Simulation summary

NiWO4 (space group P2/c), +1.5% uniaxial strain along [010] by PBEsol -> volume 10.5 Å³ per atom; vs measured: unstrained NiWO4 (P2/c): volume = 10.65 Å³/atom (diffraction)
ZrTaMo4 (space group Cmmm), +2.4% shear strain between [010] and [001] by WC -> density of states within about 0.2 eV of the Fermi level 0.542 states/eV per atom
ordered In₀.₆₂₅Ga₀.₃₇₅Sb (space group #12) by BEEF-vdW (remark: doubtful: it includes the strain energy of another functional's geometry) -> formation energy 0.08 eV per atom
C₂₈H₁₈N₆ (space group #2) by N12-SX -> computed smallest direct gap 0.571 eV
Zr₂NbS₃Te₃ (space group #156) by HSE06+D3(BJ) -> density of states within about 0.2 eV of the Fermi level 0.397 states/eV per atom
NaUO₄ (space group #166), biaxially strained by +3.6% in the (0001) plane by r2SCAN -> computed band gap 0.00 eV
Ti3AsO2 (space group P-3m1) by r2SCAN -> volume 11.9 Å³ per atom
PtPdGeSi (space group Pm), +2% uniaxial strain along [001], other dimensions held by PBEsol -> density of states within about 0.2 eV of the Fermi level 0.271 states/eV per atom, energy relative to the unstrained cell 4.394 meV/atom, uniaxial stress, positive in tension 4.476 GPa
YPdAs2 (space group P4/nmm) by HSE06 -> volume 19.5 Å³ per atom
CrPt₂In (space group #123), +2.4% biaxial strain in (001), no Poisson relaxation by WC -> largest spin moment on one atom 3.835 μB
CaPdSi (space group #14) by HSE06 -> computed band gap 0.00 eV
Hf₂ZrO (space group #9), biaxially strained by +0.5% in the (001) plane by MACE-MPA-0 (machine-learned potential) -> volume 17.6 Å³ per atom